Calculated properties

1. Sr4In2PN (space group Amm2), +2% uniaxial strain along [100], other dimensions held: PBE (remark: doubtful: the average over energy may be far from the value at the Fermi level itself, and can even change the other way) density of states within about 0.2 eV of the Fermi level 0.507 states/eV per atom
2. La₂FeAlO₆ (space group P4/mmm, #123), external pressure of 3 GPa: RPBE+U density of states within about 0.2 eV of the Fermi level 0.026 states/eV per atom, spin polarisation near the Fermi level -2.79 %, largest spin moment on one atom 4.341 μB
3. C2GeSi5 (space group Cm): LDA density of states within about 0.2 eV of the Fermi level 0.251 states/eV per atom
4. AlB2-type NbB2 (space group P6/mmm), at 2.5 GPa: PBE density of states within about 0.2 eV of the Fermi level 0.341 states/eV per atom, mean Fermi velocity 8.196 10⁵ m/s, Drude plasma energy (mean over directions) 8.457 eV, Drude plasma energy (in the basal plane) 8.349 eV, Drude plasma energy (along c) 8.671 eV, resistivity times mean free path, ρλ (mean over directions) 6.033 10⁻¹⁶ Ω m²
5. Hg4SeTe3 (space group R-3m): PBEsol (remark: doubtful) density of states within about 0.2 eV of the Fermi level 0.466 states/eV per atom
6. NaCuClI (space group P4/mmm, #123): WC density of states within about 0.2 eV of the Fermi level 0.123 states/eV per atom
7. B₅N₄P (space group R3m, #160): PBE density of states within about 0.2 eV of the Fermi level 0.072 states/eV per atom
8. WMoN2 (space group P3m1), -1% biaxial strain in the (0001) plane: PBE density of states within about 0.2 eV of the Fermi level 0.352 states/eV per atom, energy relative to the unstrained cell 4.905 meV/atom, mean in-plane stress, positive in tension -7.620 GPa
9. ZrNbN₂ (space group R3̄m, #166): PBE density of states within about 0.2 eV of the Fermi level 0.374 states/eV per atom, mean Fermi velocity 8.137 10⁵ m/s
10. Ti4IrAu3 (space group P4/mmm): PBEsol density of states within about 0.2 eV of the Fermi level 1.415 states/eV per atom
11. ordered Cd₀.₅Hg₀.₅O (space group P4/mmm, #123): PBE density of states within about 0.2 eV of the Fermi level 0.161 states/eV per atom, mean Fermi velocity 3.454 10⁵ m/s
12. B20 nickel monosilicide (space group P2₁3, #198): r²SCAN density of states within about 0.2 eV of the Fermi level 0.310 states/eV per atom
13. MgInB₂C₂ (space group Pmm2, #25): rSCAN density of states within about 0.2 eV of the Fermi level 0.168 states/eV per atom
14. TaTiN (space group P4/nmm, #129), (100) plane strained biaxially by +0.5%: PBE density of states within about 0.2 eV of the Fermi level 0.968 states/eV per atom
15. chromium monosilicide (space group P6₃/mmc, #194): AM05 density of states within about 0.2 eV of the Fermi level 0.879 states/eV per atom, mean Fermi velocity 2.103 10⁵ m/s, spin polarisation near the Fermi level 25.09 %, largest spin moment on one atom 1.682 μB, energy relative to the P213 structure 934.5 meV/atom
16. MgCd₂ (space group C2/m, #12), (001) plane strained biaxially by +2%, remaining dimensions unchanged: PBEsol density of states within about 0.2 eV of the Fermi level 0.298 states/eV per atom, energy relative to the unstrained cell 4.973 meV/atom, mean in-plane stress, positive in tension 2.139 GPa
17. niobium dioxide (space group I4₁/amd, #141), (001) plane strained biaxially by -1.5%, remaining dimensions unchanged: PBE density of states within about 0.2 eV of the Fermi level 0.234 states/eV per atom, energy relative to the unstrained cell 12.55 meV/atom, mean in-plane stress, positive in tension -11.39 GPa
18. gallium(II) sulfide (space group Fm3̄m, #225): LDA density of states within about 0.2 eV of the Fermi level 0.413 states/eV per atom, mean Fermi velocity 8.953 10⁵ m/s
19. RuNiAl₂ (space group P4/mmm, #123), (001) plane strained biaxially by -1.6%: PBEsol+SOC density of states within about 0.2 eV of the Fermi level 0.356 states/eV per atom, mean Fermi velocity 5.263 10⁵ m/s
20. HfZrTiSe₆ (space group P3m1, #156): SCAN (remark: doubtful) density of states within about 0.2 eV of the Fermi level 0.387 states/eV per atom
21. ordered Sn₀.₅Ge₀.₅ (space group R3̄m, #166): r²SCAN density of states within about 0.2 eV of the Fermi level 0.134 states/eV per atom
22. beta-cobalt: PBEsol density of states within about 0.2 eV of the Fermi level 1.120 states/eV per atom, mean Fermi velocity 3.857 10⁵ m/s, spin polarisation near the Fermi level -73.16 %, largest spin moment on one atom 1.690 μB; vs experimental value: Co (cubic close-packed (fcc), nanocrystalline, Fm-3m): ordered moment = 1.8 μB (film, 21.6 nm, for Co, 300 K, SQUID magnetometry)
23. ZnSnBi₂ (space group R3m, #160): PBE density of states within about 0.2 eV of the Fermi level 0.172 states/eV per atom, mean Fermi velocity 5.535 10⁵ m/s
24. Zr2Fe4SnC (space group P4/mmm), on the lattice of Ti2Fe4SnC: WC (remark: doubtful) density of states within about 0.2 eV of the Fermi level 0.309 states/eV per atom